{"compound": "Bi2KRbO4", "space_group": "C2, No. 5", "method": "SevenNet-0+D3(BJ) (machine-learned potential)", "bulk modulus [GPa]": 27}
{"compound": "In3P2As", "space_group": "P3m1, No. 156", "method": "DFT-PBE", "bulk modulus [GPa]": 55}
{"compound": "Sc4In3YN8", "space_group": "Pm", "method": "MACE-MPA-0 (machine-learned potential)", "bulk modulus [GPa]": 172}
{"compound": "ReNbP", "space_group": "Pnma, No. 62", "method": "SevenNet-l3i5 (machine-learned potential)", "bulk modulus [GPa]": 283}
{"compound": "SnAg2Li", "space_group": "P42/mmc, No. 131", "method": "MACE-MPA-0 (machine-learned potential)", "bulk modulus [GPa]": 53}
{"compound": "SnSi7", "space_group": "P-43m", "method": "PET-OMat-S (machine-learned potential)", "bulk modulus [GPa]": 78}
{"compound": "PSbO4", "space_group": "Cmmm, No. 65", "method": "DFT-PBEsol", "bulk modulus [GPa]": 183, "observed": "PSbO4 (monoclinic layered, P21/m): bulk modulus 36 GPa (300 K, high-pressure powder XRD)"}
{"compound": "RhAl3N", "space_group": "Pm-3m, No. 221", "system": "same cell size and shape as Fe3RhN", "method": "DFT (LDA)", "bulk modulus [GPa]": 340}
{"compound": "Mg2Mn6CN", "space_group": "P4/mmm, No. 123", "method": "PET-OMat-S (machine-learned potential)", "bulk modulus [GPa]": 97}
{"compound": "Pd2Si (palladium silicide)", "space_group": "Pnma, No. 62", "method": "DFT-PBEsol", "bulk modulus [GPa]": 199}
{"compound": "ScS (scandium monosulfide)", "space_group": "Fm-3m, No. 225", "system": "same cell size and shape as LaS", "method": "DFT-r2SCAN", "bulk modulus [GPa]": 9}
{"compound": "AgLa", "space_group": "Pm-3m, No. 221", "method": "PET-OMat-S (machine-learned potential)", "bulk modulus [GPa]": 48, "observed": "bulk modulus 48.9 GPa (270 K, from measured elastic constants)"}
{"compound": "rock-salt SnAs", "space_group": "Fm-3m", "method": "DFT-PBEsol", "bulk modulus [GPa]": 74}
{"compound": "GaEuO3", "space_group": "C2/m, No. 12", "method": "DFT-PBEsol", "bulk modulus [GPa]": 135}
{"compound": "Ge2SSe", "space_group": "R-3m", "method": "DFT-PBEsol", "bulk modulus [GPa]": 69}
{"compound": "RhCo2Ni", "space_group": "Pmm2", "method": "PET-OMat-S (machine-learned potential)", "bulk modulus [GPa]": 155}
{"compound": "WGeSi", "space_group": "I4mm, No. 107", "method": "DFT-PBEsol", "bulk modulus [GPa]": 216}
{"compound": "Hg3SSeTe", "space_group": "P3m1, No. 156", "method": "SevenNet-0 (machine-learned potential)", "bulk modulus [GPa]": 39}
{"compound": "Ge7Si", "space_group": "Pmn21, No. 31", "method": "GFN1-xTB (tight binding)", "bulk modulus [GPa]": 66}
{"compound": "Bi2FeMnCa", "space_group": "I-4m2, No. 119", "method": "PET-OMat-S (machine-learned potential)", "bulk modulus [GPa]": 44}
{"compound": "InAlO3", "space_group": "P63/mmc", "method": "PET-MAD-S 1.6 (machine-learned potential)", "bulk modulus [GPa]": 203}
{"compound": "3R-tungsten disulfide", "space_group": "R3m, No. 160", "method": "DFT (LDA)", "bulk modulus [GPa]": 68, "observed": "WS2 (P63/mmc): bulk modulus 61 GPa"}
{"compound": "AlN", "space_group": "F-43m", "method": "PET-OMat-S (machine-learned potential)", "bulk modulus [GPa]": 190, "observed": "AlN (wurtzite, P63mc): bulk modulus 210 GPa (300 K, adiabatic, derived from single-crystal stiffnesses)"}
{"compound": "NaLaIrO4", "space_group": "I4mm", "method": "SevenNet-l3i5 (machine-learned potential)", "bulk modulus [GPa]": 128}
{"compound": "inverse perovskite InSc3N", "method": "MACE-MPA-0 (machine-learned potential)", "bulk modulus [GPa]": 101}
{"compound": "PbSi3C4", "space_group": "R3m, No. 160", "method": "SevenNet-0 (machine-learned potential)", "bulk modulus [GPa]": 156}
{"compound": "Al3P2As", "space_group": "P3m1", "method": "MACE-MPA-0+D3(BJ) (machine-learned potential)", "bulk modulus [GPa]": 98}
{"compound": "CdMg3O4", "space_group": "P2/m, No. 10", "method": "SevenNet-0 (machine-learned potential)", "bulk modulus [GPa]": 147}
{"compound": "Al7As6Sb", "space_group": "R3m, No. 160", "method": "PET-OMAD-S (machine-learned potential)", "bulk modulus [GPa]": 64}
{"compound": "InPdAu2", "space_group": "P4/mmm, No. 123", "method": "PET-MAD-S 1.6 (machine-learned potential)", "bulk modulus [GPa]": 117}
{"compound": "LiNa4Br5", "space_group": "I4/mmm, No. 139", "method": "DFT-r2SCAN", "bulk modulus [GPa]": 23}
{"compound": "Al4P3As", "space_group": "Amm2, No. 38", "method": "PET-OMat-S (machine-learned potential)", "bulk modulus [GPa]": 79}